Q: What does HSE06 hybrid DFT give for KHSO4 [P21]?
A: The calculated band-gap energy is 7.83 eV.

Task: estimate the r2SCAN meta-GGA result for TaNF [C2/m].
Answer: calculated band-gap energy 0.46 eV

Q: What does PBE0 give for NbCoGe [F-43m]?
A: The calculated band-gap energy is 2.33 eV.

Task: estimate the HSE06 hybrid DFT result for Tl$_{3}$TmTeSe$_{5}$ [#8] (remark: 4f levels left out).
Answer: calculated band-gap energy 0.80 eV

Q: What does HSE06 hybrid DFT give for KErTe$_{2}$ [#166] (remark: 4f levels left out)?
A: The calculated band-gap energy is 2.00 eV.

Q: What does r²SCAN+U give for CoCr$_{5}$O$_{9}$ [#147]?
A: The calculated band-gap energy is 2.18 eV.

Task: estimate the HSE06 hybrid DFT result for SiO2 [Imma].
Answer: calculated band-gap energy 7.17 eV
When SiO2 (phase not stated) is measured, the band gap is 9.0 eV (indirect).

Task: estimate the HSE06 hybrid DFT result for NaMn$_{2}$AlO$_{6}$ [#146].
Answer: calculated band-gap energy 2.85 eV

Task: estimate the HSE06 hybrid DFT result for K$_{2}$HfS$_{3}$ [#36].
Answer: calculated band-gap energy 2.92 eV

Task: estimate the HSE06 hybrid DFT result for PbBiTe4 [P-3m1].
Answer: calculated band-gap energy 0.77 eV

Task: estimate the HSE06 hybrid DFT result for LiCrHfO$_{4}$ [#74].
Answer: calculated band-gap energy 4.74 eV

Task: estimate the DFT (PBEsol) result for CsCu3Se3 [Pm-3n].
Answer: calculated band-gap energy 0.00 eV

Q: What does r²SCANh give for Hf$_{3}$TiO$_{8}$ [#42]?
A: The calculated band-gap energy is 4.82 eV.

Q: What does r2SCAN meta-GGA give for Li$_{3}$Mg$_{4}$Al$_{3}$O$_{10}$ [#12]?
A: The calculated band-gap energy is 6.64 eV.

Q: What does HSE06 hybrid DFT give for Rb$_{2}$Mg$_{3}$SiAs$_{4}$ [#21]?
A: The calculated band-gap energy is 1.68 eV.

Q: What does r2SCAN meta-GGA give for BaLa$_{2}$Th$_{2}$O$_{8}$ [#166]?
A: The calculated band-gap energy is 3.59 eV.

Task: estimate the DD-r²SCANH result for NaH$_{4}$BO$_{4}$ [#9].
Answer: calculated band-gap energy 9.80 eV

Task: estimate the DD-r²SCANH with spin-orbit coupling result for RbIF$_{4}$ [#140].
Answer: calculated band-gap energy 7.13 eV

Q: What does HSE06 hybrid DFT give for AuGa$_{2}$O$_{4}$H [#166]?
A: The calculated band-gap energy is 1.74 eV.

Q: What does r²SCANh give for LiBeB3N4 [R3m]?
A: The calculated band-gap energy is 4.88 eV.

Q: What does r2SCAN meta-GGA give for InTe-II?
A: The calculated band-gap energy is 0.00 eV.
Measurements on InTe (I4/mcm) find a band gap of 0.22 eV (polycrystal, optical absorption).

Q: What does DFT (PBE) give for Cs$_{2}$BaEuI$_{6}$ [#159]?
A: The calculated band-gap energy is 1.24 eV.

Q: What does r²SCAN+rVV10 give for SmI3 [R-3] (remark: 4f levels left out)?
A: The calculated band-gap energy is 3.02 eV.

Q: What does r2SCAN meta-GGA give for TlFeF$_{6}$ [#225]?
A: The calculated band-gap energy is 2.10 eV.